| Formula | Space group | observed | Theory | Enthalpy of formation [eV/atom] |
|---|---|---|---|---|
| L12 Pd₃Pb | - | formation enthalpy -118.4 kJ/mol (high-temperature direct synthesis calorimetry) | r²SCAN | -0.31 |
| Co₂Al₅ | P6₃/mmc, no. 194 | formation enthalpy -70 kcal/mol (hexagonal) | MS2 | -0.37 |